Simulation summary

TiSiO₄ (F-43m) was studied in r2SCAN meta-GGA, where its cell volume per atom equals 20.5 A^3/atom. Within r2SCAN meta-GGA, SrGd2O4 (Pnma) is found to have a cell volume per atom of 15.1 A^3/atom. Experimentally, it has a volume of 15.12 Å³/atom (diffraction). PdPtGe (P4/nmm) was studied in r2SCAN meta-GGA, where its cell volume per atom equals 15.9 A^3/atom. orthorhombic GeTe (without spin polarization) was studied in r²SCAN+rVV10, where its cell volume per atom equals 26.8 A^3/atom. In the lab, GeTe (Fm-3m) shows a volume of 27.16 Å³/atom (diffraction). Within r2SCAN meta-GGA, CaRh₅P₃ (Cmcm) is found to have a cell volume per atom of 15.6 A^3/atom. BaPd₂Sn (Pmmn) was studied in r2SCAN meta-GGA, where its cell volume per atom equals 26.0 A^3/atom. Within r2SCAN meta-GGA, wurtzite CuI (P6₃mc) is found to have a cell volume per atom of 27.3 A^3/atom. Measurements on it find a volume of 28.51 Å³/atom (diffraction). Within r2SCAN meta-GGA, Tb₂FeGa₆ (Fm-3m) is found to have a cell volume per atom of 18.0 A^3/atom. Within r2SCAN meta-GGA, Ti2MoCd (P4/mmm) is found to have a cell volume per atom of 17.2 A^3/atom. Within r2SCAN meta-GGA, Ca₂Nb₂O₇ (Cmcm) is found to have a cell volume per atom of 13.3 A^3/atom. In the lab, Ca2Nb2O7 (Pna21) shows a volume of 12.73 Å³/atom (293 K, diffraction). Y₁₁Rh₄In₉ (Cmmm) was studied in r2SCAN meta-GGA, where its cell volume per atom equals 24.3 A^3/atom. alpha-BiFeO₃ was studied in HSE06 hybrid DFT, where its cell volume per atom equals 12.6 A^3/atom. In the lab, BiFeO3 (R3c) shows a volume of 12.47 Å³/atom (295 K, diffraction). Within r2SCAN meta-GGA, Fe₅Ga₂Si (Pmmn) is found to have a cell volume per atom of 12.1 A^3/atom. La11V12O36 (P1) was studied in r2SCAN meta-GGA, where its cell volume per atom equals 12.0 A^3/atom. HgSO₄·H₂O (Pna2₁) was studied in r²SCAN+rVV10, where its cell volume per atom equals 10.4 A^3/atom. Within r2SCAN meta-GGA, UMg₃Ni₈ (R3m) (without spin polarization) is found to have a cell volume per atom of 13.2 A^3/atom. SrIr₄B₄ (P4₂/n) was studied in r2SCAN meta-GGA, where its cell volume per atom equals 13.0 A^3/atom. Within r2SCAN meta-GGA, ZrTaN₃ (Pnma) is found to have a cell volume per atom of 10.7 A^3/atom. Within DFT (PBEsol), LaAg₂Si₂ (I4/mmm) is found to have a cell volume per atom of 19.1 A^3/atom. When LaAg2Si2 (I4/mmm) is measured, the volume is 19.63 Å³/atom (diffraction). Within r2SCAN meta-GGA, CoNb₃S₆ (P6₃22) is found to have a cell volume per atom of 17.5 A^3/atom. BaSrNiWO₆ (F-43m) was studied in r²SCAN+U, where its cell volume per atom equals 12.8 A^3/atom. Within r2SCAN meta-GGA, CaLu2O4 (Pnma) is found to have a cell volume per atom of 13.1 A^3/atom. Experiment gives it a volume of 13.29 Å³/atom (diffraction). SiICl₂ (C2/m) was studied in rev-vdW-DF2, where its cell volume per atom equals 34.4 A^3/atom. defect chalcopyrite ZnGa₂Te₄ was studied in HSE06+D3, where its cell volume per atom equals 28.9 A^3/atom.